* Cd4Pd2Gd (P42/mnm): PBE+U volume per atom 22 Å³/atom
* VTiNb2O8 (Cmm2): DFT-PBEsol mass per unit volume 5.216 g/cm^3, average distance from each atom to its closest neighbor 1.970 angstrom, a-axis lattice constant 6.640 angstrom, b lattice parameter 6.645 angstrom, unit-cell edge length c 5.954 angstrom, mean Ti-site bond distance (CN = 6) 1.978 angstrom
* Al2YLaO6 (I-42m), -0.5% uniaxial strain along [001]: DFT-PBEsol average Poisson strain 0.156 %
* GaAlAsSb (R3m): DFT-PBEsol (remark: without LO-TO splitting) highest-frequency Γ mode without LO–TO splitting 324 1/cm
* NiFeMn2 (P2/m), -1.6% biaxial strain in the (001) plane: DFT-PBE (remark: doubtful) a-axis lattice constant 4.298 angstrom, b lattice parameter 2.485 angstrom, unit-cell edge length c 4.387 angstrom, mass per unit volume 8.447 g/cm^3, average distance from each atom to its closest neighbor 2.482 angstrom, shortest Ni–neighbor distance in the first coordination shell 2.482 angstrom
* ordered Sr0.75Ca0.25Si2 (R32): DFT-PBE a-axis lattice constant 9.195 angstrom, unit-cell edge length c 11.34 angstrom, mass per unit volume 3.164 g/cm^3, average distance from each atom to its closest neighbor 2.663 angstrom
* MoO3 (molybdenum trioxide), freestanding sheet, +0.5% uniaxial strain in its plane, at right angles to a shortest lattice vector: HSE03 electron affinity χ 6.5 eV
* TiMoGe (P3m1): DFT-PBEsol near-Fermi-level density of states (DOS, window half-width ≈ 0.2 eV) 0.678 states/eV per atom, mean carrier speed at the Fermi energy 2.665 10⁵ m/s, isotropically averaged Drude plasma energy 3.311 eV, unscreened plasma energy in the basal plane 3.123 eV, c-axis Drude plasma frequency 3.658 eV, ⟨ρλ⟩ (orientational average) 16.79 10⁻¹⁶ Ω m²
* PbZr2SiO8 (I-4): DFT-PBE conduction-band effective mass 0.84 m0
* Mn2FePt (P4/mmm): LAK (remark: doubtful: it includes the strain energy of another functional's geometry) heat of formation -0.1 eV/atom
* α-berlinite (aluminum phosphate): optB88-vdW (remark: doubtful) mh* (harmonic average over directions) 3.864 m0
* MoSe2 (molybdenum diselenide), freestanding sheet, +2% uniaxial strain in its plane, at right angles to a shortest lattice vector, other dimensions held: DFT-PBEsol energy relative to the unstrained structure 4.058 meV atom⁻¹, in-plane uniaxial stress (+ tensile, − compressive) 2.223 N/m
* LiAsSe2 (C2/m), started as P-1: PBE+D3 heat of formation -0.6 eV/atom
* KAlF4 (potassium tetrafluoroaluminate) (I-4m2): DFT-PBE a-axis lattice constant 7.315 angstrom, mass per unit volume 2.343 g/cm^3, average distance from each atom to its closest neighbor 1.892 angstrom, shortest F–neighbor distance in the first coordination shell 1.705 angstrom, maximum first-shell F–neighbour separation r_max 1.705 angstrom
* WZrSnS6 (P3m1), on the lattice of SnZrWSe6: DFT (LDA) near-Fermi-level density of states (DOS, window half-width ≈ 0.2 eV) 0.221 states/eV per atom
* CrI2 (chromium(II) iodide) (P21), +1.5% biaxial strain in the (010) plane: PBE+D3(BJ) (remark: doubtful: the gap is so narrow that the bands may be inverted) conduction-band effective mass 0.97 m0
* TaScSr2O6 (P4/mmm): PET-OMAD-S (machine-learned potential) volume per atom 13 Å³/atom
* ZrO2 (zirconia) (Pnma): DFT-PBE (remark: doubtful) conduction-band effective mass 1.81 m0
* GaN (gallium nitride) (P63/mmc), at 10 GPa: SCAN C12 244.0 GPa
* CoGe (cobalt monogermanide) (P-3m1): MACE-MPA-0 (machine-learned potential) volume per atom 15 Å³/atom
* AlGa2PSb2 (P3m1), +0.75% biaxial strain in the (0001) plane: DFT-PBEsol near-Fermi-level density of states (DOS, window half-width ≈ 0.2 eV) 0.052 states/eV per atom, energy relative to the unstrained structure 1.020 meV atom⁻¹, mean in-plane stress (negative in compression) 0.901 GPa
* Fe3Al (triiron aluminide) (Pm-3m), at 12 GPa: MEAM (force field) H − H(Fm-3m) 51.91 meV atom⁻¹
* W2NbCN2 (Pm): MACE-MPA-0 (machine-learned potential) heat of formation -0.3 eV/atom
* NiClBr, freestanding sheet: DFT (r2SCAN) (remark: doubtful) IP 6.4 eV
* ordered Ge1.5Si1.5N4 (R3), -1.6% biaxial strain in the (10-10) plane: PET-OMat-S (machine-learned potential) volume per atom 10 Å³/atom
* B1 zinc oxide, +1.5% biaxial strain in the (001) plane: PET-OMAD-S (machine-learned potential) energy relative to the unstrained structure 2.639 meV atom⁻¹, mean in-plane stress (negative in compression) 2.743 GPa
* ReTiTe4 (P-6m2), at 3 GPa: rVV10 volume per atom 26 Å³/atom
* ordered Hf0.25Zr0.25Ti0.5N (Cmmm), +4.5% biaxial strain in the (001) plane: DFT (r2SCAN) a-axis lattice constant 6.540 angstrom, b lattice parameter 9.225 angstrom, unit-cell edge length c 3.046 angstrom, mass per unit volume 7.615 g/cm^3, average distance from each atom to its closest neighbor 2.226 angstrom, shortest Zr–neighbor distance in the first coordination shell 2.269 angstrom
* Ge2SbBiTe5 (P3m1): rev-vdW-DF2 mass per unit volume 6.697 g/cm^3, average distance from each atom to its closest neighbor 3.017 angstrom, a-axis lattice constant 4.302 angstrom, unit-cell edge length c 17.23 angstrom, mean Bi-site bond distance (CN = 6) 3.166 angstrom
* ZrNb4C2N3 (P-6m2), on the lattice of Nb4VC2N3: DFT-PBEsol near-Fermi-level density of states (DOS, window half-width ≈ 0.2 eV) 0.482 states/eV per atom
* YTaO4 (yttrium tantalate) (P21): MACE-MPA-0 (machine-learned potential) volume per atom 12 Å³/atom [observed: YTaO4 (P2/c): volume = 12.21 Å³/atom (diffraction)]
* NiPtTi2Si4 (Pm): PET-OMat-S (machine-learned potential) heat of formation -0.5 eV/atom